FeRh4Zn2Sn (P4/mmm) by r²SCAN -> V/N 14 Å3/atom
AgLiCdSiSe4 (I-4) by GGA-PBEsol -> B0 46 GPa
Hg₄ZnSTe₄ (Imm2, #44) by r²SCAN -> E_f -0.3 eV/atom
C2H12B2N2 (P21/c) by HSE -> calculated lowest direct bandgap 7.763 eV, hole effective mass mh* harmonically averaged over directions 1.916 m_e
Sn₄Ni₃ (P3̄m1, #164) by PET-OMat-S (machine-learned potential) -> E_f -0.1 eV/atom; vs expt.: Sn4Ni3 (C2/m): formation enthalpy -168 kJ/mol (solution calorimetry in liquid tin)
orthorhombic ZnSiN₂ (Pna2₁, #33) by PET-OMAD-S (machine-learned potential) -> V/N 10 Å3/atom
CaIn2SiO6 (Cc), -2.4% biaxial strain in the (001) plane by GGA-PBEsol (remark: doubtful) -> hole effective mass mh* harmonically averaged over directions 1.859 m_e
Rh3NiGa2 (P-3m1) by BEEF-vdW -> E_f -0.5 eV/atom
CuAsN₂ (Fdd2, #43), ordered, space group I4̄2d by HSE -> median photon energy hν for optical transitions 6.152 eV
ordered Sr₁.₅Ca₁.₅Zn (Pmmm, #47) by GGA-PBEsol -> E_f -0.1 eV/atom
CH₈N₄O₄Te (P1̄, #2), +1% biaxial strain parallel to (100) by r2SCAN+D3(BJ) -> longest N–neighbour distance in the first coordination sphere 1.069 Å, strain along the (100) plane normal -0.604 %
CuZn₃O (Pm3̄m, #221) by BEEF-vdW -> V/N 15 Å3/atom
PuGa (R-3m) by HSE (remark: not the ground state) -> density of states within about 0.2 eV of the Fermi energy 0.483 states/eV per atom, spin polarization near the Fermi level -12.60 %, highest spin moment of any atom 4.414 μ_B
B₂S₂O₉ (C2, #5), under 1.5 GPa by r2SCAN+D3(BJ) -> calculated bandgap 7.8 eV
PtTiSi₂ (Pmmm, #47), uniaxially strained by -2% along [010] by GGA-PBEsol -> density of states within about 0.2 eV of the Fermi energy 0.543 states/eV per atom, mean magnitude of the group velocity on the Fermi surface 4.633 10⁵ m/s, energy difference ΔE with respect to the unstrained lattice 0.862 meV atom⁻¹, uniaxial stress σ (positive in tension) -0.759 GPa
Zr3NbN (Pm-3m) by r²SCAN -> Poisson's ratio (Hill) 0.276, longitudinal sound speed in the polycrystalline material 6.188 km/s, polycrystalline shear wave velocity 3.440 km/s, θD from the mean sound velocity 433.4 K